Calculated properties

CN3Ta2V2 (P3m1, #156); vdW-DF2; density of states within about 0.4 eV of the Fermi level: 0.727 states/eV per atom
Fe-Ga compound Fe7Ga3 (P-1, #2); BEEF-vdW; density of states within about 0.4 eV of the Fermi level: 0.668 states/eV per atom; spin polarisation near the Fermi level: -40.84 %; largest spin moment on one atom: 2.332 μB
InAu7Ge2 (I4/mmm); rev-vdW-DF2; density of states within about 0.4 eV of the Fermi level: 0.345 states/eV per atom
AlC2Ta3 MAX phase, Hg_Al defect, 12.5% Hg; HSE06; density of states within about 0.4 eV of the Fermi level: 0.196 states/eV per atom
Ta-Nb-W-Mo compound TaNbW2Mo4 (P2/m, #10); PBEsol; density of states within about 0.4 eV of the Fermi level: 0.475 states/eV per atom; shear modulus (Hill average): 119.1 GPa; Young's modulus (Hill average): 311.4 GPa; highest zone-centre vibration of the computed cell: 263.9 cm⁻¹; Poisson's ratio (Hill average): 0.308; longitudinal speed of sound in a polycrystal: 5.659 km/s
Zr2AuC (P21/m), neutral C vacancy, 32-atom cell; HSE12; density of states within about 0.4 eV of the Fermi level: 0.399 states/eV per atom
MgSc2Au (P4/mmm), neutral Sc vacancy, 32-atom cell; TM; density of states within about 0.4 eV of the Fermi level: 0.735 states/eV per atom
magnesium platinum silicide (MgPt2Si2) (C2/m, #12), neutral C_i defect, 30-atom cell; PBEsol; density of states within about 0.4 eV of the Fermi level: 0.264 states/eV per atom
MgNbGa2 (P4/mmm), neutral Nb vacancy, 32-atom cell; r²SCAN; density of states within about 0.4 eV of the Fermi level: 0.353 states/eV per atom
Mg4IrPdGe2 (P-6m2), Sn substituting for Ge (next to 3 Ir), 25% Sn; HSE06; density of states within about 0.4 eV of the Fermi level: 0.164 states/eV per atom
Hf2Zr4CN5 (Pmmm), As substituting for N (site 1 of 3), 1 in 20; PBEsol; density of states within about 0.4 eV of the Fermi level: 0.310 states/eV per atom
Ru-Al compound Ru2Al3 (I4/mmm, #139), Ge_Ru defect, 1 in 10; r²SCAN-L; density of states within about 0.4 eV of the Fermi level: 0.309 states/eV per atom
NbPt12Zn3 (P4/mmm), Co substituting for Pt (site 2 of 5), 1 in 24; r²SCAN; density of states within about 0.4 eV of the Fermi level: 0.623 states/eV per atom; spin polarisation near the Fermi level: -1.56 %; largest spin moment on one atom: 2.271 μB
Ge3Si5C6 (Cm), neutral Si-on-Ge antisite (next to 2 C), 42-atom cell; PBEsol; density of states within about 0.4 eV of the Fermi level: 0.127 states/eV per atom
Ag2MnSnS4 (I-42m), Pb substituting for Sn, 1 in 4; PBEsol; density of states within about 0.4 eV of the Fermi level: 0.245 states/eV per atom; spin polarisation near the Fermi level: 53.59 %; net spin moment of the cell: 17.92 μB; largest spin moment on one atom: 3.964 μB
LaRhBN (P4/nmm), Gd substituting for La, 1 in 8; HSE06; density of states within about 0.4 eV of the Fermi level: 0.136 states/eV per atom; spin polarisation near the Fermi level: 0.32 %; net spin moment of the cell: 7.018 μB; largest spin moment on one atom: 6.985 μB
scandium nickel boride (Sc3Ni7B2) (C2/m, #12), neutral N_i defect, 36-atom cell; LDA; density of states within about 0.4 eV of the Fermi level: 0.565 states/eV per atom
calcium platinum palladium silicide (Ca2Pt3PdSi4) (C222, #21); HSE06; density of states within about 0.4 eV of the Fermi level: 0.328 states/eV per atom
TaNi9Si2 (P4/mmm); r²SCAN; density of states within about 0.4 eV of the Fermi level: 0.448 states/eV per atom
Sc-Hf-Mn-Bi compound Sc3Hf3MnBi2 (P-62m, #189), neutral V_Bi defect, 27-atom cell; HSE06; density of states within about 0.4 eV of the Fermi level: 0.506 states/eV per atom; spin polarisation near the Fermi level: 32.99 %; net spin moment of the cell: 8.262 μB; largest spin moment on one atom: 3.179 μB
manganese nitride (Mn3N2) (I4/mmm, #139); r²SCAN; density of states within about 0.4 eV of the Fermi level: 0.304 states/eV per atom; largest spin moment on one atom: 3.541 μB [experiment: ordered moment = 3.4 μB (for Mn, 11 K, neutron powder diffraction)]
Cu-Ag-In-Bi compound CuAgIn12Bi2 (I4/mmm, #139); r²SCAN; density of states within about 0.4 eV of the Fermi level: 0.412 states/eV per atom
SrCuO2 (Cmcm), Fe substituting for Cu, 1 in 8; r²SCAN+rVV10; density of states within about 0.4 eV of the Fermi level: 0.141 states/eV per atom; spin polarisation near the Fermi level: 18.16 %; net spin moment of the cell: 2.935 μB; largest spin moment on one atom: 2.772 μB
Fe-Pt-Pd-Ni compound Fe2Pt2PdNi3 (P4mm, #99), neutral Ni_Pt defect, 32-atom cell; GAM; density of states within about 0.4 eV of the Fermi level: 0.883 states/eV per atom; spin polarisation near the Fermi level: -62.40 %; net spin moment of the cell: 38.83 μB; largest spin moment on one atom: 3.312 μB
Hf2ZrNi (P4/mmm), Ta substituting for Hf, 1 in 16; HSE06; density of states within about 0.4 eV of the Fermi level: 0.761 states/eV per atom
Y-Pd-Al compound YPd3Al2 (P6_3/mmc, #194); PBEsol; density of states within about 0.4 eV of the Fermi level: 0.424 states/eV per atom
palladium germanide (Pd2Ge) (P31m, #157); HSE06; density of states within about 0.4 eV of the Fermi level: 0.179 states/eV per atom
Zr3CrSe6 (R-3), Hf substituting for Zr (site 2 of 2), 1 in 9; r²SCAN+rVV10; density of states within about 0.4 eV of the Fermi level: 0.430 states/eV per atom; spin polarisation near the Fermi level: 7.37 %; net spin moment of the cell: 12.61 μB; largest spin moment on one atom: 3.758 μB
Sc-Zn-Sn compound ScZnSn (Pnma, #62); HSE06; density of states within about 0.4 eV of the Fermi level: 0.422 states/eV per atom
zirconium vanadium carbide (ZrV3C4) (R-3m, #166); HSE06; density of states within about 0.4 eV of the Fermi level: 0.362 states/eV per atom
Y-Ru compound Y8Ru (P-62m, #189), neutral Ru_i defect, 27-atom cell; PBEsol; density of states within about 0.4 eV of the Fermi level: 1.161 states/eV per atom
Hf-In-Sn compound Hf4InSn (P4/mcc, #124); SOGGA11; density of states within about 0.4 eV of the Fermi level: 0.736 states/eV per atom